Calculated properties

crystal & space group & case & functional & remark & result & experiment \\
\hline
PrCsSe$_2$ & R-3m, rhombohedral & Cu$_{\mathrm{i}}$ center & a hydrogen-like model (on r2SCAN+rVV10's band mass) & a hydrogen-like estimate; 4f levels left out & donor ionisation energy E$_C$ − E$_D$ calculated with HSE06 0.04 eV; ionisation energy of the defect's deepest level with respect to the nearer band edge (HSE06) 0.04 eV & - \\
AlFe$_{14}$Ti & Cmmm, orthorhombic & - & DFT (r2SCAN) & - & largest local moment 2.82 Bohr magnetons; saturation magnetisation μ_0M_s 2.05 T; magnitude of the spin polarisation of the Fermi-level density of states 28 % & - \\
In$_3$Au$_2$Tb$_3$ & P-62m, hexagonal & - & DFT (r2SCAN) & - & cell volume per atom 24.3 A^3/atom & - \\
Ni$_3$Si$_4$ & R-3m, rhombohedral & compare: mixture & RPBE & - & RPBE equilibrium volume 13.37 A^3/atom; formation energy computed using the RPBE functional -0.351 eV per atom & - \\
CoCs$_2$O$_3$ & Cmce, orthorhombic & - & r2SCAN+U & - & largest local moment 2.84 Bohr magnetons; saturation magnetisation μ_0M_s 0.00 T; energy gain of the FM state over the most stable alternative spin configuration -243 meV per magnetic atom & - \\
MnSrGe & P4/nmm, tetragonal & - & DFT (r2SCAN) & - & ΔE for the lowest-energy site swap of two unlike atoms 3.37 eV & - \\
4H-SiC & - & (11-20)-oriented surface & HSE06, as a correction to r2SCAN+rVV10 & - & HSE06 E$_{vac}$ − E$_{VBM}$ at the most stable surface 6.43 eV; HSE06 electron affinity 3.29 eV & SiC (4H, P63mc): electron affinity 3.1 eV; SiC (phase not stated): ionisation energy 6.5 eV (approximate value) \\
InAg$_2$Ca & Fm-3m, cubic & - & DFT (r2SCAN) & - & B$_0$ 62 GPa & - \\
ZnNi$_2$Ge$_2$ & P-3m1, trigonal & - & DFT (r2SCAN) & - & ρ$_{ph}$(300 K) along the best-conducting direction (r2SCAN) 8.93 uOhm cm; ratio of the largest to the smallest principal resistivity calculated with r2SCAN 1.39; r2SCAN electron-phonon resistivity at 77 K in the Ziman approximation 1.65 uOhm cm; phonon-limited temperature coefficient of resistivity α (r2SCAN, 300 K) 0.364 % per K; r2SCAN Drude scattering time τ at 300 K 19.3 fs; unscreened plasma frequency ω$_p$ from the r²SCAN functional 4.80 eV & - \\
SnAu$_2$BaS$_4$ & C222$_1$, orthorhombic & (011)-oriented surface & r2SCAN+rVV10 & - & surface energy σ 0.38 J m⁻² & - \\
Cu$_4$Th$_3$P$_4$O$_2$ & I4/mmm, tetragonal & (001)-oriented surface & DFT (r2SCAN) & - & electron work function 2.17 eV & - \\
PdSb2 & Pa-3 & (111) surface & DFT (r2SCAN) & - & surface energy σ 0.85 J m⁻² & - \\
La5Te5S2 & C2/m & - & r2SCAN+rVV10 & - & cell volume per atom 33.3 A^3/atom & - \\
SrSbF$_5$ & Pbcm, orthorhombic & - & DFT (r2SCAN) & - & cell volume per atom 15.5 A^3/atom & volume 15.55 Å³/atom (diffraction) \\
Zn$_2$GeO$_4$ & Pnma, orthorhombic & - & DFT (r2SCAN) & - & modulus of rigidity (G) 32 GPa; tensile modulus 83 GPa & - \\
TaInBa$_4$O$_8$ & Cmmm, orthorhombic & - & DFT (r2SCAN) & - & formation energy per atom -2.96 eV per atom & - \\
CuTi$_5$Sb$_3$ & P6$_3$/mcm, hexagonal & - & r2SCAN+rVV10 & - & modulus of rigidity (G) 80 GPa; tensile modulus 199 GPa & - \\
Sr3P2 & C2/m & - & r2SCAN+rVV10 & - & crystallographic density D$_x$ 3.35 g cm⁻³; E$_{compound}$ − E$_{competing}$ phases -26 meV per atom; atomisation energy per atom 3.86 eV per atom & Sr3P2 (phase not stated): density 2.68 g/cm³ \\
Co$_2$Si$_3$ & P-3m1, trigonal & - & DFT (r2SCAN) & - & modulus of rigidity (G) 106 GPa; tensile modulus 273 GPa & - \\
RuAlO$_4$ & P2$_1$/c, monoclinic & - & DFT (r2SCAN) & - & B$_0$ 235 GPa & - \\
InBF4 & Pnma & (102) surface & DFT (r2SCAN) & - & surface energy σ 0.09 J m⁻² & - \\
ThCr2Si2-type Co$_2$LaSi$_2$ & - & - & r2SCAN, from the Fermi surface & - & direction-averaged plasma frequency 3.59 eV & - \\
Sc3PdAl3Si2 & P-62m & - & r2SCAN+rVV10 & - & modulus of rigidity (G) 79 GPa; tensile modulus 193 GPa & - \\
W$_2$Sc & Fd-3m, cubic & (331)-oriented surface & DFT (r2SCAN) & - & surface energy σ 2.64 J m⁻² & - \\